VSn$_{2}$NbTe$_{8}$ [P2/m, #10] by DFT-LDA (remark: doubtful: it includes the strain energy of another functional's geometry) -> E$_{f}$ -0.15 eV atom⁻¹
Ni4AgCuSn2 [R-3m] by PW91 -> E$_{f}$ -0.03 eV atom⁻¹
TiZr2VSi4 [Pmm2] by vdW-DF-cx (remark: doubtful: it includes the strain energy of another functional's geometry) -> E$_{f}$ -0.49 eV atom⁻¹
AlPb$_{2}$PS$_{6}$ [Fm$\bar{3}$m, #225] by DFT (PBE) (remark: doubtful: it includes the strain energy of another functional's geometry) -> E$_{f}$ -0.15 eV atom⁻¹
NaLiAl$_{2}$Se$_{4}$ [C222$_{1}$, #20] by PBE+D3 (remark: doubtful: it includes the strain energy of another functional's geometry) -> E$_{f}$ -1.06 eV atom⁻¹
PbCdSe$_{2}$ [P3m1, #156] by DFT (PBE) -> E$_{f}$ -0.50 eV atom⁻¹
HgSiSb$_{2}$ [R3m, #160] by PET-OMAD-S (machine-learned potential) (remark: doubtful: it includes the strain energy of another functional's geometry) -> E$_{f}$ 0.30 eV atom⁻¹
Ca2SnTiO6 [P4/mmm] by DFT (PBEsol) -> E$_{f}$ -2.67 eV atom⁻¹
In$_{3}$GaAs$_{3}$Sb [Pm, #6] by PET-OMAD-S (machine-learned potential) -> E$_{f}$ -0.16 eV atom⁻¹
AlNbO4 [P21/c] by DFT (PBE) -> E$_{f}$ -2.60 eV atom⁻¹
Sn4PbS3Te2 [R3m] by DFT (r2SCAN) -> E$_{f}$ -0.39 eV atom⁻¹
TiMo [Pm$\bar{3}$m, #221] by SevenNet-0 (machine-learned potential) -> E$_{f}$ -0.37 eV atom⁻¹
RuAl$_{2}$B$_{6}$ [R$\bar{3}$m, #166], R$\bar{3}$m ordering, 58% unlike pairs by DFT (r2SCAN) -> E$_{f}$ 0.00 eV atom⁻¹
Hf$_{3}$VO$_{8}$ [P$\bar{4}$m2, #115] by DFT (r2SCAN) (remark: doubtful: it includes the strain energy of another functional's geometry) -> E$_{f}$ -3.36 eV atom⁻¹
AgCuRu2 [Pmmm] by DFT (r2SCAN) -> E$_{f}$ 0.55 eV atom⁻¹
NiFe5Pt2 [Cmmm] by DFT (PBE) -> E$_{f}$ -0.12 eV atom⁻¹
La$_{2}$NiTiO$_{6}$ [P4/mmm, #123] by DFT (PBEsol) -> E$_{f}$ -2.90 eV atom⁻¹
MnSeO$_{4}$ (manganese selenate) [Cmcm, #63] by DFT (PBEsol) (remark: not the ground state) -> E$_{f}$ -0.94 eV atom⁻¹
cubic strontium disilicide by PET-OMat-S (machine-learned potential) -> E$_{f}$ -0.34 eV atom⁻¹ [experimental value: SrSi2 (I41/amd): formation enthalpy -120.9 kJ/mol, or -0.4177 eV/atom (298 K, Knudsen effusion mass spectrometry and weight loss)]
HfWS4 [C2/m] by optB88-vdW (remark: doubtful: it includes the strain energy of another functional's geometry) -> E$_{f}$ -1.21 eV atom⁻¹
Ir$_{2}$GeSi$_{2}$ [I4/mmm, #139] by DFT (PBEsol) -> E$_{f}$ -0.29 eV atom⁻¹
CoAuAs$_{4}$ [C2/m, #12] by DFT-LDA (remark: doubtful: it includes the strain energy of another functional's geometry) -> E$_{f}$ 0.13 eV atom⁻¹
tetragonal germania by PBE+D3(BJ) -> E$_{f}$ -1.59 eV atom⁻¹ [experimental value: formation enthalpy -580.1 kJ/mol (298.15 K)]
Co$_{2}$CuNi [Cmmm, #65] by DFT (PBE) (remark: doubtful: it includes the strain energy of another functional's geometry) -> E$_{f}$ 0.13 eV atom⁻¹
BaSrHfZrO$_{6}$ [Pmmm, #47] by MACE-MPA-0 (machine-learned potential) -> E$_{f}$ -3.44 eV atom⁻¹
InAl$_{2}$P$_{2}$As [P3m1, #156] by DFT (r2SCAN) -> E$_{f}$ -0.57 eV atom⁻¹
Hf$_{3}$Al$_{3}$C$_{5}$ [P6$_{3}$/mmc, #194] by PET-MAD-S 1.6 (machine-learned potential) -> E$_{f}$ -0.75 eV atom⁻¹
Ge$_{2}$SiC [P$\bar{6}$m2, #187] by rev-vdW-DF2 -> E$_{f}$ 1.22 eV atom⁻¹
InAl2AsSb2 [P3m1] by PET-OMAD-S (machine-learned potential) -> E$_{f}$ -0.13 eV atom⁻¹
Gd$_{3}$CoGe$_{2}$ [Pnma, #62] by PBE+U -> E$_{f}$ -0.68 eV atom⁻¹
ordered AgCl$_{0.5}$Br$_{0.5}$ [P4/nmm, #129] by PET-MAD-S 1.6 (machine-learned potential) -> E$_{f}$ -0.59 eV atom⁻¹
In$_{6}$PN$_{5}$ [P31m, #157] by DFT (PBEsol) -> E$_{f}$ 0.02 eV atom⁻¹